Simulation summary

Task: estimate the r²SCAN result for ordered LaPd2As1.5P0.5 in P-4m2, #115.
Answer: lattice constant a 4.453 Å and lattice constant c 9.741 Å

Q: What does HISS+SOC give for Ag2SrTe2 in I4/mmm, #139?
A: The calculated widest gap near the Fermi level is 1.512 eV and the calculated gap between filled and empty levels is 1.512 eV.

Task: estimate the PET-MAD-S 1.6 (machine-learned potential) result for ZnRh4Zr2Sc in R-3m, #166 (remark: without LO-TO splitting).
Answer: highest zone-center phonon 262 cm-1

Task: estimate the r²SCAN result for the SnSeTe(010) surface in Pnma, #62 (8.1 Å slab) (remark: doubtful: it includes the strain energy of another functional's geometry).
Answer: surface energy 0.20 J/m2

Q: What does GW (G0W0 from r²SCAN) give for CdAg2GeSe3Te in Cm, #8?
A: The calculated band gap is 0.58 eV.

Q: What does r²SCAN give for the GaNi2Mg(110) surface in P4/mmm, #123 (8.3 Å slab)?
A: The surface energy is 1.23 J/m2.

Task: estimate the HSE06 result for ordered Cd0.2Hg0.4Zn0.4Se in Imm2, #44.
Answer: formation energy -0.61 eV/atom

Q: What does r²SCAN give for Ca2SrTe3 in P-3m1, #164?
A: The volume is 34.2 Å³/atom.

Task: estimate the r²SCAN result for a sheet of ordered ZrSe1.5Te0.5.
Answer: calculated widest gap near the Fermi level 0.306 eV and calculated gap between filled and empty levels 0.306 eV

Q: What does r²SCAN+D3(BJ)-ATM give for the (100) surface of TiSiO4 (titanium orthosilicate) in P-421m, #113 (4.4 Å slab)?
A: The electron affinity is 4.71 eV.

Q: What does rVV10 give for a substitutional Co impurity at the Ti site (site 2 of 2) in Ti4PbZnN2 in P-6m2, #187 (on 1 of 16 sublattice sites)?
A: The density of states within about 0.4 eV of the Fermi level is 0.631 states/eV per atom.

Task: estimate the vdW-DF-C09 result for a substitutional Au impurity at the Ni site (next to 12 Al) in Al8Ni3 in C2/m, #12 (on 1 of 9 sublattice sites) (remark: doubtful: it includes the strain energy of another functional's geometry).
Answer: substitution energy 0.56 eV

Task: estimate the WC result for AlAuS2 in P42/m, #84.
Answer: hole mass (harmonic mean over directions) 0.926 m_e

Task: estimate the BEEF-vdW result for a (100) film of GaPd2Y (thickness ≈ 7 Å, Si substituted for the outermost Ga).
Answer: work function 4.55 eV

Q: What does SG4 give for a neutral C interstitial in ZrCuAl2 in P4/mmm (32-atom cell)?
A: The density of states within about 0.4 eV of the Fermi level is 0.363 states/eV per atom.

Task: estimate the LAK result for Rh2AuIn in P4/mmm (remark: doubtful: it includes the strain energy of another functional's geometry).
Answer: formation energy -0.15 eV/atom

Q: What does PBEsol give for the (010) surface of YS2 (yttrium disulfide) in C2/m, #12 (6.4 Å slab)?
A: The ionization potential is 4.67 eV.

Task: estimate the HSEsol result for AuCsClF2 in C2/m, #12 (remark: doubtful).
Answer: hole mass (harmonic mean over directions) 3.136 m_e

Task: estimate the r²SCAN+D3(BJ)-ATM result for the CuAg3(100) surface in P4/nmm, #129 (7.1 Å slab).
Answer: density of states within about 0.2 eV of the Fermi level 0.281 states/eV per atom

Q: What does r²SCAN+rVV10 give for a neutral vacant Ag site (next to 2 Ag, 5 Al and 5 Zn) in Al4Zn4Ag3 in P-1, #2 (supercell size: 33 atoms)?
A: The density of states within about 0.4 eV of the Fermi level is 0.298 states/eV per atom.

Task: estimate the r²SCAN result for Fe substituting for Co in ScCoTiSi2 in C2/m (1 in 6).
Answer: density of states within about 0.4 eV of the Fermi level 0.580 states/eV per atom

Q: What does HSE06+D3 give for HfS3 (hafnium trisulfide) in P21/m, #11?
A: The lattice constant a is 5.078 Å, the lattice constant b is 3.579 Å and the lattice constant c is 9.131 Å.
In the lab, it shows a = 5.114, b = 3.608, c = 8.974 Å (monoclinic ZrSe3-type, powder XRD, on the paper's own axes).

Task: estimate the r²SCAN result for Co5Fe3 in R-3m, #166.
Answer: density of states within about 0.4 eV of the Fermi level 0.663 states/eV per atom, spin polarisation near the Fermi level -59.48 % and largest spin moment on one atom 3.063 μB

Task: estimate the r²SCAN result for the Ir2Si(001) surface in Pnma, #62 (7.6 Å slab).
Answer: work function 5.07 eV